First-principles data

Calculations on VFeCoGe (P4mm, No. 99) with r²SCAN yield a c12 of 88.33 GPa, a c13 of 116.1 GPa, a c33 of 286.3 GPa, a c44 of 73.87 GPa, a highest spin magnetic moment among all atomic sites of 1.586 μB and a polycrystalline Poisson's ratio ν (Hill average) of 0.284.
Calculations on LuPt₂Ni (P4/mmm, No. 123) with r²SCAN yield a c12 of 131.2 GPa, a c13 of 147.6 GPa, a c33 of 276.6 GPa, a c44 of 98.80 GPa, a highest spin magnetic moment among all atomic sites of 0.512 μB and a polycrystalline Poisson's ratio ν (Hill average) of 0.301.
With r²SCAN, we obtain for CaNi2GeSi (P4/nmm) (remark: doubtful) a c12 of 54.48 GPa.
Calculations on MnTiSb₂ (P3̄m1, No. 164) (with the lattice vectors of MnHfSb₂) with GGA-PBEsol yield a c12 of 37.12 GPa, a c13 of 46.26 GPa, a c33 of 93.25 GPa, a c44 of 74.06 GPa, a highest spin magnetic moment among all atomic sites of 3.430 μB and a polycrystalline Poisson's ratio ν (Hill average) of 0.224.
Calculations on MnCo₂Zn (Fm3̄m, No. 225) with r²SCAN yield a c12 of 115.6 GPa, a c44 of 134.6 GPa, a highest spin magnetic moment among all atomic sites of 3.173 μB and a polycrystalline Poisson's ratio ν (Hill average) of 0.270.
With r²SCAN, we obtain for MoRhNi₂ (P4/mmm, No. 123) a c12 of 206.1 GPa, a c13 of 208.1 GPa, a c33 of 328.7 GPa, a c44 of 155.4 GPa, a highest spin magnetic moment among all atomic sites of 0.630 μB and a polycrystalline Poisson's ratio ν (Hill average) of 0.326.
Calculations on MnGa₂ (P4/mmm, No. 123) with r²SCAN yield a c12 of -7.93 GPa, a c13 of 48.88 GPa, a c33 of 274.7 GPa, a c44 of 54.59 GPa, a highest spin magnetic moment among all atomic sites of 2.512 μB and a polycrystalline Poisson's ratio ν (Hill average) of 0.241.
Calculations on FeRhPt (I4mm) with GGA-PBEsol (remark: not the ground state) yield a c12 of 116.5 GPa, a c13 of 177.8 GPa, a c33 of 330.4 GPa, a c44 of 139.7 GPa, a highest spin magnetic moment among all atomic sites of 2.601 μB and a polycrystalline Poisson's ratio ν (Hill average) of 0.297.
Calculations on MgTaCo2 (Fm-3m) (on the lattice of MgTaRu2) with r²SCAN yield a c12 of 52.86 GPa, a c44 of 78.00 GPa, a highest spin magnetic moment among all atomic sites of 1.014 μB, a polycrystalline Poisson's ratio ν (Hill average) of 0.199, a v_L (polycrystal) of 4.688 km/s and a speed of sound (shear waves, polycrystal) of 2.873 km/s.
Calculations on TiTaFePt (F4̄3m, No. 216) (with the lattice vectors of TiTaFeCo) with r²SCAN yield a c12 of 288.0 GPa, a c44 of 82.32 GPa, a highest spin magnetic moment among all atomic sites of 1.937 μB, a polycrystalline Poisson's ratio ν (Hill average) of 0.414, a v_L (polycrystal) of 5.165 km/s and a speed of sound (shear waves, polycrystal) of 1.977 km/s.
Calculations on MoCo₂Pt (P4/mmm, No. 123) with GGA-PBEsol yield a c12 of 207.5 GPa, a c13 of 224.7 GPa, a c33 of 400.6 GPa, a c44 of 180.0 GPa, a highest spin magnetic moment among all atomic sites of 0.101 μB and a polycrystalline Poisson's ratio ν (Hill average) of 0.291.
With GGA-PBEsol, we obtain for PdNi₂Cd (P4/mmm, No. 123) a c12 of 151.0 GPa, a c13 of 147.1 GPa, a c33 of 193.1 GPa, a c44 of 87.16 GPa, a highest spin magnetic moment among all atomic sites of 0.452 μB and a polycrystalline Poisson's ratio ν (Hill average) of 0.348.
Calculations on HfZrOsCo (F-43m) with GGA-PBEsol yield a c12 of 139.5 GPa, a c44 of 78.02 GPa, a highest spin magnetic moment among all atomic sites of 1.032 μB, a polycrystalline Poisson's ratio ν (Hill average) of 0.320, a v_L (polycrystal) of 4.756 km/s and a speed of sound (shear waves, polycrystal) of 2.446 km/s.
As measured, Fe3Ga (Fm-3m) has an ordered moment of 1.5 μB (for Fe, 298 K, site A). Calculations on L12 Fe₃Ga (Pm3̄m, No. 221) with r²SCAN yield a c12 of 160.2 GPa, a c44 of 128.2 GPa, a highest spin magnetic moment among all atomic sites of 2.553 μB and a polycrystalline Poisson's ratio ν (Hill average) of 0.348.
With GGA-PBEsol, we obtain for CoSn (Pm3̄m, No. 221) a c12 of 130.1 GPa, a c44 of 24.65 GPa, a highest spin magnetic moment among all atomic sites of 0.646 μB, a polycrystalline Poisson's ratio ν (Hill average) of 0.440, a v_L (polycrystal) of 4.023 km/s and a speed of sound (shear waves, polycrystal) of 1.319 km/s.
Calculations on TiCoPtAl (F4̄3m, No. 216) with r²SCAN+rVV10 yield a c12 of 157.1 GPa, a c44 of 131.4 GPa, a highest spin magnetic moment among all atomic sites of 1.683 μB, a polycrystalline Poisson's ratio ν (Hill average) of 0.294, a v_L (polycrystal) of 5.678 km/s and a speed of sound (shear waves, polycrystal) of 3.068 km/s.
Calculations on CrRuIr₂ (P4/mmm, No. 123) with GGA-PBEsol yield a c12 of 240.8 GPa, a c13 of 233.3 GPa, a c33 of 545.8 GPa, a c44 of 283.5 GPa, a highest spin magnetic moment among all atomic sites of 1.301 μB and a polycrystalline Poisson's ratio ν (Hill average) of 0.229.
With r²SCAN, we obtain for HfMnCoRh (F-43m) a c12 of 143.6 GPa, a c44 of 94.91 GPa, a highest spin magnetic moment among all atomic sites of 3.848 μB, a polycrystalline Poisson's ratio ν (Hill average) of 0.323, a v_L (polycrystal) of 4.888 km/s and a speed of sound (shear waves, polycrystal) of 2.497 km/s.
Measurements on TiAlCo2 (Fm-3m) find an ordered moment of 0.35 μB (for Co). With r²SCAN, we obtain for TiAlCo₂ (P4/mmm, No. 123) a c12 of 88.11 GPa, a c13 of 119.7 GPa, a c33 of 278.8 GPa, a c44 of 123.3 GPa, a highest spin magnetic moment among all atomic sites of 0.864 μB and a polycrystalline Poisson's ratio ν (Hill average) of 0.244.
Experiment gives Co2MnGa (L21, Fm-3m) an ordered moment of 3 μB (for Mn). Calculations on Co2MnGa (P4/mmm) (started as P4/mmm (form 2)) with r²SCAN yield a c12 of 62.30 GPa, a c13 of 143.3 GPa, a c33 of 239.0 GPa, a c44 of 139.2 GPa, a highest spin magnetic moment among all atomic sites of 3.162 μB and a relative energy E_rel vs. the P4/mmm (form 1) polymorph of -9.87 meV per atom.
With GGA-PBEsol, we obtain for ScHfIrCo (F4̄3m, No. 216) a c12 of 137.8 GPa, a c44 of 77.23 GPa, a highest spin magnetic moment among all atomic sites of 0.886 μB, a spin-orbit-induced magnetic anisotropy energy (positive for an easy axis) of 0.000 meV per atom, a magneto-crystalline anisotropy energy (MAE) per volume (positive values favour an easy axis) of 0.000 MJ/m³ and an orbital magnetic moment μ_L of the most magnetic species of 0.044 μB.
Calculations on Rh₂CoBi (I4/mmm, No. 139) with r²SCAN yield a c12 of 125.7 GPa, a c13 of 145.3 GPa, a c33 of 255.4 GPa, a c44 of 59.44 GPa, a highest spin magnetic moment among all atomic sites of 2.037 μB and an orbital magnetic moment μ_L of the most magnetic species of 0.091 μB.
With GGA-PBEsol, we obtain for Hf₈Ru₃Pd (P4/mmm, No. 123) (remark: doubtful) a c12 of 98.30 GPa.
Calculations on MnCo₂In (Fm3̄m, No. 225) with GGA-PBEsol yield a c12 of 157.3 GPa, a c44 of 112.3 GPa, a highest spin magnetic moment among all atomic sites of 2.888 μB, a polycrystalline Poisson's ratio ν (Hill average) of 0.326, a v_L (polycrystal) of 5.427 km/s and a speed of sound (shear waves, polycrystal) of 2.755 km/s.